2H-Si0.5Ge0.5, +2% uniaxial strain along [1-100]
functional: r2SCAN
strain energy: 4.335 meV/atom
axial stress under uniaxial loading (tensile positive): 3.246 GPa

HfTi2NbO8 (Imm2)
functional: r2SCAN+rVV10
remark: doubtful: it includes the strain energy of another functional's geometry
ΔEf: -3.4 eV per atom

Bi2 Sb4 Se6 Te3, two-dimensional (2D) nanosheet
functional: HSE06@PBE
calculated min. direct gap: 1.492 eV

6H-silicon carbide, started as P63mc
functional: Vashishta (force field)
ΔE relative to R3m: 0.73 meV/atom

nickel(II) selenide (NiSe) (P42/mmc), +1.5% uniaxial strain along [001]
functional: PBEsol
remark: doubtful: the average over energy may be far from the value at the Fermi level itself, and can even change the other way
density of states within about 0.2 eV of the Fermi energy: 0.619 states/eV per atom

CoPtCu (P3m1), +4.5% biaxial strain in the (0001) plane, other dimensions held
functional: PBEsol
density of states within about 0.2 eV of the Fermi energy: 1.156 states/eV per atom
average band velocity magnitude at EF: 3.004 10⁵ m/s
spin polarization near the Fermi level: -64.75 %
maximum local spin moment: 1.881 μB

C5 Ge1 Si5 Sn1 (P3m1)
functional: LDA
density of states within about 0.4 eV of the Fermi energy: 0.156 states/eV per atom

Li3Fe3PdO8 (lithium iron palladium oxide) (R-3m)
functional: PET-OMat-S (machine-learned potential)
remark: without LO-TO splitting
ω_max(Γ): 561 cm-1

zinc difluoride (ZnF2) (Fm-3m)
functional: GW (G0W0 from PBE)
calculated min. direct gap: 6.910 eV
experiment: ZnF2 (P42/mnm): band gap = 7.0 eV

ordered Ga0.2Al0.8P (Imm2)
functional: PBE
volume per atom: 21 Å³/atom

Ti-Zn-Ga compound TiZnGa2 (P4/mmm), +1.5% uniaxial strain along [001]
functional: PBEsol
density of states within about 0.2 eV of the Fermi energy: 0.308 states/eV per atom
average band velocity magnitude at EF: 6.337 10⁵ m/s

Mn1 N4 Sc2 Si1 (P-6m2)
functional: PET-OMat-S (machine-learned potential)
ΔEf: -0.8 eV per atom

ScPb2NbO6 (scandium lead niobium oxide) (Pmm2), +0.8% uniaxial strain along [010]
functional: r2SCAN
remark: doubtful
shortest Nb–neighbor distance in the first coordination shell: 1.816 Å

ordered In0.75Ga0.25S, two-dimensional (2D) nanosheet, -1% biaxial strain in its plane
functional: PBEsol
me*: 0.25 m₀

tr6-calcium digermanide
functional: PET-OMat-S (machine-learned potential)
volume per atom: 24 Å³/atom

Zr2TiTaSi4 (zirconium titanium tantalum silicide) (Pmm2)
functional: PET-OMat-S (machine-learned potential)
lowest optical phonon frequency at Γ (imaginary shown as negative): 44.50 cm-1

zirconium silicon telluride (ZrSiTe) (P4/nmm)
functional: LDA
compression modulus: 94 GPa
experiment: bulk modulus = 40.9 GPa (single crystal, high-pressure single-crystal X-ray diffraction)

Hf5ZrN6 (hafnium zirconium nitride) (P-6m2), at 8 GPa
functional: AM05
density of states within about 0.4 eV of the Fermi energy: 0.234 states/eV per atom

PbZnS2 (lead zinc sulfide) (P-6m2)
functional: SCAN
calculated band gap: 0.5 eV

WVN2 (tungsten vanadium nitride) (P4/mmm), on the lattice of ZrVN2
functional: PBEsol
density of states within about 0.2 eV of the Fermi energy: 0.816 states/eV per atom
average band velocity magnitude at EF: 3.828 10⁵ m/s

ordered WGe0.2Si1.8 (Fmm2)
functional: LDA
density of states within about 0.4 eV of the Fermi energy: 0.152 states/eV per atom

As1 Ba2 La1 O6 (Fm-3m)
functional: WC
calculated min. direct gap: 3.329 eV

ordered Sn0.25Ge0.75O2 (C2/m), -1% uniaxial strain along [001]
functional: PBEsol
me*: 0.23 m₀

Sc2InGa2N5 (R-3m)
functional: PET-OMat-S (machine-learned potential)
remark: without LO-TO splitting
ω_max(Γ): 632 cm-1